Computed values

At the G₀W₀@r²SCAN level, B6P [R-3m] (on the r2SCAN structure) shows a calculated least direct gap of 3.63 eV. Experiment gives Sm4GaSbS9 (Aea2) a band gap of 2.23 eV (orthorhombic). According to r²SCANh, Sm₄GaSbS₉ [Aea2, #41] (remark: 4f levels left out) has a calculated band gap of 3.1 eV. At the B3LYP level, awaruite (FeNi₃) shows a formation energy of -0.2 eV/atom. In the lab, LiI (Fm-3m) shows a refractive index of 1.955 (NaCl type, at 589 nm, 291 K). According to GGA-PBE, cubic lithium iodide (remark: of the electrons alone, at long wavelengths) has a refractive index of 2.03 and a birefringence of 0.000. At the r²SCAN0 level, dysprosium gallium garnet (Dy₃Ga₅O₁₂) (remark: 4f levels left out) shows a calculated least direct gap of 6.60 eV. Measurements on HgSO4 (Pmn21) find a = 6.581, b = 4.785, c = 4.821 Å (diffraction, on the paper's own axes). At the r²SCAN+D3 level, mercuric sulfate [Pmn2₁, #31] shows a lattice constant a of 6.621 Å, a lattice constant b of 4.760 Å and a lattice constant c of 4.817 Å. At the GGA-PBE level, orthorhombic LaFeO3 [Pnma] shows a calculated least direct gap of 0.70 eV. According to MS2, hexagonal chromium monohydride [P6₃/mmc, #194] has a volume of 7 Å³/atom.